DFT results

- 1T-platinum(IV) selenide (space group P-3m1): r²SCAN+rVV10 volume 21.3 Å³/atom; vs experiment: volume 20.18 Å³/atom (diffraction)
- intermetallic Nd3Lu (space group Pm-3m): r²SCAN with the coupling to phonons Sommerfeld coefficient γ in r2SCAN 21.34 mJ/(mol K²)